First-principles data

TPSS gives TiTlAuAg₂Te₄ (space group P4̄2m) an enthalpy of formation of -0.23 eV per atom.

r2SCAN predicts that Nb₃Sr₂CsO₁₀ (space group P4/mmm) has a unit cell dimension a of 3.944 Å, a c-axis lattice parameter of 15.41 Å, a crystallographic density Dx of 5.174 g/cm³ and a mean nearest-neighbour distance of 2.084 Å. Experiment gives it a = 3.908, c = 15.414 Å (diffraction).

rigid-ion Morse (force field) gives Mg4SnGeO8 (space group P3m1) an elastic constant C11 of 114.2 GPa, an elastic constant C12 of 94.85 GPa, an elastic constant C13 of 59.96 GPa, an elastic constant C33 of 271.1 GPa and an elastic constant C44 of 20.22 GPa.

r2SCAN predicts that SrCaCd4Se6 (space group C2) has a relative permittivity εr (electronic contribution, averaged over directions) of 7.733 and a directionally averaged long-wavelength refractive index of 2.781.

r2SCAN predicts that Au₂RbPSe₄ (space group I222) (at 1.5 GPa) (remark: without LO-TO splitting) has a highest phonon wavenumber at q = 0 (without LO–TO splitting) of 424 cm-1.

PBEsol gives Mo2Ru3Ni (space group P3m1) (+1.5% shear strain between [11-20] and [1-100]) a density of states within about 0.2 eV of the Fermi energy of 1.049 states/eV per atom, an elastic strain energy of 0.860 meV per atom and a shear component of the stress tensor of 1.407 GPa.

PBEsol+D3 predicts that Bi₃O₄Br (space group P4/mmm) has a θD from elastic constants of 254.1 K.

r2SCAN predicts that K2Mg3PbP4 (space group C222) (remark: doubtful) has a harmonic mean of the directional hole effective masses of 0.688 mₑ.

PBEsol gives Zn₅S₂SeTe₂ (space group Cm) (biaxial ε∥ = -1%, (001) plane) an elastic strain energy of 1.414 meV per atom and a mean in-plane normal stress in the tension-positive convention of -0.991 GPa.

r2SCAN gives LiFrS (space group Cmcm) a crystallographic density Dx of 3.952 g/cm³, a mean nearest-neighbour distance of 2.654 Å, a unit cell dimension a of 5.281 Å, a cell parameter along the b axis of 15.63 Å, a c-axis lattice parameter of 5.336 Å and a mean Li-site bond distance (CN = 2) of 2.218 Å.

vdW-DF-cx predicts that RuTa₃ (space group Pm3̄n) has an enthalpy of formation of -0.24 eV per atom.

PBEsol predicts that Pb₂CsF₅ (space group I4/mmm) (+0.8% [100] uniaxial strain) has an elastic strain energy of 0.286 meV per atom and a uniaxial stress (+ tensile, − compressive) of 0.594 GPa.

HSE06 gives CuMg2GaS4 (space group I-4) a computed bandgap of 2.97 eV.

PBEsol+SOC gives RhIr2 (space group I4/mmm) a density of states within about 0.2 eV of the Fermi energy of 1.022 states/eV per atom.

PBEsol predicts that AlNb₂ (space group I4/mmm) has a density of states within about 0.2 eV of the Fermi energy of 1.043 states/eV per atom and a mean Fermi velocity ⟨vF⟩ of 2.855 10⁵ m/s.

PBEsol gives Be₂SSe (space group P4̄m2) (at 3 GPa) a lowest zone-centre optic mode frequency (negative when imaginary) of 178.6 cm-1.

PET-OMat-S (machine-learned potential) predicts that EuMnSbF (space group Pmmn) (at 4.5 GPa) has a cell volume per atom of 18.5 Å³/atom. Experimentally, EuMnSbF (P4/nmm) at ambient pressure has a volume of 21.93 Å³/atom (293 K, diffraction).

OFR2 predicts that NiAs-type ScTe (space group P63/mmc) (-1% biaxial strain in the (11-20) plane) has a cell volume per atom of 24.7 Å³/atom.

r2SCAN predicts that cesium sodium iron chloride double perovskite (space group Fm3̄m) (remark: without LO-TO splitting) has a highest phonon wavenumber at q = 0 (without LO–TO splitting) of 287 cm-1. In experiments on it, the highest zone-centre phonon is 299.7 cm⁻¹ (single crystal, 110 K, polarised Raman scattering).

PET-OMat-S (machine-learned potential) predicts that Y3As2Bi (space group P-3m1) has a lowest zone-centre optic mode frequency (negative when imaginary) of 77.67 cm-1.

SCAN0 gives Ga3AlSb4 (space group Pmm2) a computed bandgap of 1.57 eV.

PBEsol predicts that ZnMgSe₂ (space group R3̄m) (biaxial ε∥ = -2%, (0001) plane) (remark: doubtful) has a directionally averaged lattice thermal conductivity κL at 300 K of 1.767 W m⁻¹ K⁻¹, a phonon thermal conductivity perpendicular to the c-axis at 300 K of 1.725 W m⁻¹ K⁻¹, a κph ∥ c at 300 K of 1.852 W m⁻¹ K⁻¹ and a mean phonon thermal conductivity κph at 300 K, excluding phonon-isotope scattering of 1.781 W m⁻¹ K⁻¹.

HSE06 predicts that W₂TaTi (space group Pmmm) (remark: without LO-TO splitting) has a highest phonon wavenumber at q = 0 (without LO–TO splitting) of 284 cm-1.

r2SCAN predicts that MoLi₃O₃F₃ (space group R3) (at 1.5 GPa) has a change in cell volume of -2.118 %.

r²SCAN+D3(BJ) predicts that Rb₂SeO₂F₄ (space group I4/mmm) has an enthalpy of formation of -2.02 eV per atom.

B3LYP gives CoKO₂ (space group P4/nmm) (biaxial ε∥ = +1%, (001) plane) (remark: not the ground state; without LO-TO splitting) a highest phonon wavenumber at q = 0 (without LO–TO splitting) of 784 cm-1.

MACE-MPA-0 (machine-learned potential) predicts that TaCs₃S₂Se₂ (space group Fmm2) (biaxial ε∥ = -2%, (001) plane) (remark: without LO-TO splitting) has a highest phonon wavenumber at q = 0 (without LO–TO splitting) of 407 cm-1.

r2SCAN gives Al₂GaB₂Sb₅ (space group R3m) (-1.5% [0001] uniaxial strain) a computed bandgap of 0.00 eV.

HSE06 gives Sc2C (space group Pnnm) a density of states within about 0.2 eV of the Fermi energy of 0.253 states/eV per atom.

MS1 predicts that Cu2SO (space group Fmmm) has an enthalpy of formation of -0.25 eV per atom.

r2SCAN predicts that cubic titanium carbide has a density of states within about 0.2 eV of the Fermi energy of 0.127 states/eV per atom.

PBEsol gives SrHfO₃ (strontium hafnate) (space group R3̄c) (remark: without LO-TO splitting) a highest phonon wavenumber at q = 0 (without LO–TO splitting) of 823 cm-1.